Calculated properties

Calculations on Zn5MgO6 [Cm] (-1.6% biaxial strain in the (001) plane) with DFT-PBE yield an atomic volume of 12.2 Å³/atom.
Experimentally, unstrained MoN (P63mc) has a volume of 10.01 Å³/atom (diffraction). With PET-OMat-S (machine-learned potential), we obtain for δ-MoN [P63mc] (-1% biaxial strain in the (0001) plane) an atomic volume of 10.0 Å³/atom.
Experiment gives PtS2 (P-3m1) a volume of 18.26 Å³/atom (diffraction). With GFN1-xTB (tight binding), we obtain for PtS2 [P-3m1] an atomic volume of 16.1 Å³/atom.
With DFT-PBEsol, we obtain for Mg2SSe [R3m] an atomic volume of 24.3 Å³/atom.
Calculations on MoTiSr3O7 [I4mm] (-0.8% uniaxial strain along [100]) with DFT-PBEsol yield an atomic volume of 12.9 Å³/atom.
With DFT (r2SCAN), we obtain for Al2PAs [P3m1] (-1% biaxial strain in the (0001) plane) an atomic volume of 21.4 Å³/atom.
With PET-OMat-S (machine-learned potential), we obtain for Al2Ga2AsSb3 [R3m] (-1.5% uniaxial strain along [0001]) an atomic volume of 28.1 Å³/atom.
With CHGNet 0.3.0 (machine-learned potential), we obtain for L12 Ni3Pt [Pm-3m] an atomic volume of 12.1 Å³/atom.
As measured, CdSe (P63mc) has a volume of 28.05 Å³/atom (diffraction). With PET-OMAD-S+D3(BJ) (machine-learned potential), we obtain for wurtzite CdSe an atomic volume of 27.3 Å³/atom.
Calculations on SnSi2GeO8 [P-1] with DFT-PBEsol yield an atomic volume of 9.2 Å³/atom.
With PET-OMAD-S (machine-learned potential), we obtain for In2NAs [R3m] an atomic volume of 21.3 Å³/atom.
With PET-MAD-S 1.6 (machine-learned potential), we obtain for Sn2Pb3Se2Te3 [I4mm] (-1.5% uniaxial strain along [110]) an atomic volume of 31.7 Å³/atom.
With PET-MAD-S 1.6 (machine-learned potential), we obtain for PbHgSSe [Pmm2] an atomic volume of 27.5 Å³/atom.
With PET-OMat-S (machine-learned potential), we obtain for CdMg4O5 [I-4m2] (+1.6% biaxial strain in the (001) plane) an atomic volume of 13.2 Å³/atom.
With PBE+U, we obtain for Nb3GeO8 [P4/mmm] an atomic volume of 10.7 Å³/atom.
Calculations on TiTaRuAl [P4mm] with DFT-PBE yield an atomic volume of 16.1 Å³/atom.